Calculated properties

PET-MAD-S 1.6+D3(BJ) (machine-learned potential) predicts that Ba₂SrNAs (P4/mmm, tetragonal) has an enthalpy of formation of -1.04 eV/atom.

MACE-MPA-0+D3(BJ) (machine-learned potential) predicts that MgIn₂Se₄ (I-42m, tetragonal) has an enthalpy of formation of -0.75 eV/atom.

r²SCAN predicts that Ru₂AlSi₂ (P-3m1, trigonal) has an enthalpy of formation of -0.44 eV/atom.

SCAN predicts that SrLaAg₂As₂ (P-3m1, trigonal) (remark: doubtful: it includes the strain energy of another functional's geometry) has an enthalpy of formation of -0.91 eV/atom.

PBEsol+D3(BJ) gives ZnCd₄S₃Te₂ (P1, triclinic) (remark: doubtful: it includes the strain energy of another functional's geometry) an enthalpy of formation of -0.50 eV/atom.

rMS-RPBEl predicts that HfSiO₄ (I-4m2, tetragonal) has an enthalpy of formation of -2.99 eV/atom. Measurements on HfSiO4 (I41/amd) find a formation enthalpy of -2050 kJ/mol, or -3.542 eV/atom (powder, 298 K, drop solution calorimetry).

HSE06 predicts that Ag₂In (C2/c, monoclinic) has an enthalpy of formation of -0.08 eV/atom.

rSCAN predicts that Mg₃SrO₄ (Cmmm, orthorhombic) (remark: doubtful: it includes the strain energy of another functional's geometry) has an enthalpy of formation of -2.80 eV/atom.

LDA gives Zn₂Hg₂Se₂STe (Pm, monoclinic) an enthalpy of formation of -0.40 eV/atom.

SevenNet-0 (machine-learned potential) gives LiLa₂AuO₂S₂ (P-4m2, tetragonal) an enthalpy of formation of -2.18 eV/atom.

WC gives In₂GaAsSb₂ (P3m1, trigonal) (remark: doubtful: it includes the strain energy of another functional's geometry) an enthalpy of formation of -0.12 eV/atom.

HSE06 predicts that VAgAl2 (P4/mmm) has an enthalpy of formation of -0.20 eV/atom.